* CaSnF4 (P4/nmm): HSE06@PBE theoretical lowest direct bandgap 4.549 eV
* ScInO₃ (R3c, No. 161): HSE03 theoretical lowest direct bandgap 3.971 eV
* ordered PbSe₀.₅Te₀.₅ (Cm, No. 8): rVV10 theoretical lowest direct bandgap 0.599 eV; vs experiment: PbSe0.5Te0.5 (alloy, Fm-3m): band gap = 0.3 eV (300 K, optical gap)
* ordered Ga₀.₂Al₀.₈As (R3m, No. 160), under biaxial strain of +2.4% in the (0001) plane: GGA-PBE theoretical lowest direct bandgap 0.684 eV
* GeSSe, nanosheet, in-plane εxx = εyy = +4%: PBE+D3(BJ)-ATM+SOC theoretical lowest direct bandgap 0.718 eV
* AlIn2GaO6 (R3), -3% biaxial strain in the (0001) plane: GGA-PBE theoretical lowest direct bandgap 2.273 eV
* zinc blende Si₀.₅Ge₀.₅: GGA-PBEsol theoretical lowest direct bandgap 1.637 eV
* Sc2Ge2O5 (P-3m1): r2SCAN+rVV10 theoretical lowest direct bandgap 1.113 eV
* Mg₄CdZnO₆ (P3̄m1, No. 164): HSE06@PBE theoretical lowest direct bandgap 3.943 eV
* 2H-tungsten diselenide: optB88-vdW theoretical lowest direct bandgap 1.586 eV; vs experiment: smallest direct gap = 1.69 eV (0 K, reflectance of the A exciton)
* ordered In₀.₅Al₀.₅As₀.₅Sb₀.₅ (Pmm2, No. 25), under biaxial strain of -1% in the (001) plane: GGA-PBE (remark: doubtful: the gap is so narrow that the bands may be crossed or inverted) theoretical lowest direct bandgap 0.086 eV
* YInS₂Cl₂, nanosheet: HSE06@PBE theoretical lowest direct bandgap 3.994 eV
* Cs₅RbBr₆ (P2/m, No. 10), in the unit cell of Cs₅RbI₆: r²SCAN theoretical lowest direct bandgap 4.224 eV
* silicon carbide (R3̄m, No. 166): HSE06@PBE theoretical lowest direct bandgap 2.694 eV; vs experiment: SiC (3C, F-43m): smallest direct gap = 6.0 eV (298 K)
* Mg2CdZnO4 (P3m1), +4.5% shear strain between [1-100] and [0001]: PBE0@PBE theoretical lowest direct bandgap 3.131 eV
* alpha-germanium selenide (Pnma, No. 62): r²SCAN theoretical lowest direct bandgap 1.109 eV; vs experiment: smallest direct gap = 1.15 eV (single crystal, room-temperature absorption)
* Zr₃GeO₈ (Cmmm, No. 65): LAK theoretical lowest direct bandgap 3.062 eV
* ordered Mg₀.₅Hg₀.₅I₂ (P4̄m2, No. 115), under biaxial strain of +1.5% in the (001) plane: HSE06@PBE theoretical lowest direct bandgap 2.648 eV
* Al₃BP₄ (R3m, No. 160), in the unit cell of Al₃BAs₄: SCAN theoretical lowest direct bandgap 1.208 eV
* ordered ScSbSe₀.₅S₁.₅Te, nanosheet: GGA-PBEsol theoretical lowest direct bandgap 1.475 eV
* seifertite (silica): HSE06@PBE theoretical lowest direct bandgap 7.313 eV; vs experiment: SiO2 (P42/mnm): optical gap = 8.75 eV (single crystal, 290 K, optical absorption threshold)
* ordered Hf₀.₅Zr₀.₅SSe (P3̄m1, No. 164), under biaxial strain of +2% in the (0001) plane: HSEsol theoretical lowest direct bandgap 1.797 eV
* TiSe₂O₆ (P2₁/c, No. 14), under biaxial strain of +0.8% in the (001) plane: PBE0 theoretical lowest direct bandgap 4.727 eV
* InNbO₂Te₂ (P2₁, No. 4), uniaxial ε_[001] = +2%, ε⊥ = 0: GGA-PBEsol theoretical lowest direct bandgap 0.508 eV
* CsPbBr3 (I4/mcm): PBE0@PBE theoretical lowest direct bandgap 2.745 eV
* Rb₃BiCl₆ (Fm3̄m, No. 225): WC theoretical lowest direct bandgap 3.872 eV
* PbHfO3 (P4mm), +0.8% uniaxial strain along [001]: GGA-PBE theoretical lowest direct bandgap 2.743 eV; vs experiment: unstrained PbHfO3 (perovskite, Pbam): band gap = 3.4 eV (optical measurement)
* ordered Mg₀.₅Cd₀.₅Se₀.₂₅Te₀.₇₅ (Cm, No. 8), uniaxially strained by -0.8% along [001]: HSE06@PBE theoretical lowest direct bandgap 1.986 eV
* ordered W₀.₅Mo₀.₅S₀.₅Se₁.₅ (P3m1, No. 156), uniaxially strained by -1% along [112̄0]: B3LYP theoretical lowest direct bandgap 1.933 eV
* Ga2BAs3 (Imm2), -1% biaxial strain in the (010) plane: HSE06@PBE theoretical lowest direct bandgap 1.363 eV
* In3GaP2As2 (Cm), -1.6% biaxial strain in the (010) plane: WC theoretical lowest direct bandgap 0.204 eV
* YGaAl2N4 (P3m1), -1% uniaxial strain along [0001]: revPBE theoretical lowest direct bandgap 2.504 eV